## C18H14O2Se2 (P-1), -1.5% isotropic strain within the (001) plane
rVV10 results
direction-averaged hole mass m_h (harmonic mean): 1.391 m_0
strain-induced change in total energy: 0.313 meV atom⁻¹
average of the two in-plane principal stresses (tension taken as positive): -0.325 GPa

## Mn2CoSi (I4/mmm)
SevenNet-l3i5 (machine-learned potential) results
cell volume per atom: 11.2 Å³/atom

## ordered Zr0.5Ti0.5SeTe (P3m1), at 4.5 GPa
HSE06+D3(BJ) results
density of states within about 0.2 eV of the Fermi energy: 0.183 states/eV per atom

## tetragonal LaVO4
HSE06 hybrid DFT results
calculated electronic band gap: 4.65 eV
observed: LaVO4 (monoclinic monazite, P21/c): band gap 3.5 eV (powder)

## KSc2I6 (P-31m)
PET-OMat-S (machine-learned potential) results
remark: without LO-TO splitting
highest phonon wavenumber at q = 0 (without LO–TO splitting): 220 cm⁻¹

## Cr4AgHgSe8 (F-43m)
PBEsol+SOC results
magnetic moment: 0.79 μ_B/atom

## Ti2FeCo2 (Immm)
SevenNet-l3i5 (machine-learned potential) results
Voigt–Reuss–Hill shear modulus: 31.82 GPa
Young's modulus (Voigt–Reuss–Hill average): 88.41 GPa
ν (Hill average): 0.389
longitudinal wave velocity of the polycrystalline aggregate: 5.160 km s⁻¹
polycrystalline transverse sound velocity: 2.198 km s⁻¹
Debye temperature from elastic wave velocities: 310.0 K

## 3R-MoSe2, [0001] axis strained uniaxially by -1%
HSE06+D3 results
cell parameter a: 3.267 angstrom
lattice parameter c: 19.43 angstrom
mass density: 7.044 g/cm3
⟨d_NN⟩: 2.506 angstrom
shortest Se–X distance (X in the first shell): 2.505 angstrom
longest center-to-vertex distance in the Se coordination polyhedron: 2.506 angstrom
observed: unstrained MoSe2 (3R, R3m): a = 3.292, c = 19.392 Å; unstrained MoSe2 (hexagonal, P63/mmc): density 6.9 g/cm³ (298 K)

## HfFe4Ag (F-43m)
r2SCAN meta-GGA results
formation energy from the elements: 0.00 eV per atom

## Ge2Ga2Te5 (P-3m1), +1% biaxial strain in the (0001) plane
HSE06 hybrid DFT results
density of states within about 0.2 eV of the Fermi energy: 0.233 states/eV per atom

## Al3P2As (Immm)
DFT (PBEsol) results
formation energy from the elements: -0.32 eV per atom

## Pt3In2 (P63/mmc)
r2SCAN meta-GGA results
density of states within about 0.4 eV of the Fermi energy: 0.207 states/eV per atom

## Ba2Ir3O8 (C2/m), +2.4% isotropic strain within the (001) plane
MACE-MPA-0 (machine-learned potential) results
cell volume per atom: 15.9 Å³/atom

## SrBi2O6 (P-31m), [11-20] axis strained uniaxially by +2%
MS1 results
50th-percentile optical transition energy: 6.992 eV
strain-induced change in total energy: 2.124 meV atom⁻¹
uniaxial tensile stress (negative in compression): 2.236 GPa

## Sc4Pd5In (P4/mmm)
AM05 results
remark: doubtful: it includes the strain energy of another functional's geometry
formation energy from the elements: -0.82 eV per atom

## V5Pt (C2/m)
HSE06 hybrid DFT results
formation energy from the elements: -0.37 eV per atom

## In2Ga5As5Sb2 (R3m), at 1 GPa
DFT (PBEsol) results
cell volume per atom: 25.5 Å³/atom

## CoPd6Al (P4/mmm)
r2SCAN meta-GGA results
remark: not the ground state
cell volume per atom: 14.4 Å³/atom

## Y3O4At (P4/mmm)
PET-MAD-S 1.6 (machine-learned potential) results
elastic stiffness constant C44: 19.01 GPa
ν (Hill average): 0.250
longitudinal wave velocity of the polycrystalline aggregate: 4.531 km s⁻¹
polycrystalline transverse sound velocity: 2.616 km s⁻¹
Debye temperature from elastic wave velocities: 327.8 K

## Li3NbO4 (P2/c)
DFT (PBEsol) results
Voigt–Reuss–Hill shear modulus: 58.87 GPa
Young's modulus (Voigt–Reuss–Hill average): 147.3 GPa
ν (Hill average): 0.251
longitudinal wave velocity of the polycrystalline aggregate: 6.650 km s⁻¹
polycrystalline transverse sound velocity: 3.833 km s⁻¹

## wurtzstannite Cu2ZnSnSe4
r2SCAN meta-GGA results
cell volume per atom: 23.1 Å³/atom
observed: Cu2ZnSnSe4 (I-42m): volume 22.93 Å³/atom (diffraction)

## MnPt2Sn (Fm-3m)
PET-OMat-S (machine-learned potential) results
cell volume per atom: 16.8 Å³/atom

## Zr2AgAuCd4 (Amm2)
SOGGA results
formation energy from the elements: -0.18 eV per atom

## La3FeAl2O9 (Cmmm), [010] axis strained uniaxially by -1.6%
PET-OMat-S (machine-learned potential) results
strain-induced change in total energy: 2.620 meV atom⁻¹
uniaxial tensile stress (negative in compression): -4.775 GPa